Calculated properties

chalcopyrite ZnGeP2 (space group I-42d), +2.4% biaxial strain in the (001) plane; PBEsol; theoretical band gap 0.90 eV; vs expt.: unstrained ZnGeP2 (I-42d): band gap = 2.0 eV (single crystal, absorption edge and electroreflectance)
orthorhombic CuNaSe (space group Cmcm, #63), at 2 GPa; MGGAC; theoretical band gap 1.85 eV
monoclinic BrCl2Cs3I3K3 (space group Cm, #8); r²SCAN; theoretical band gap 4.37 eV
KAgCdSeS (space group P-1); HSE06; theoretical band gap 2.63 eV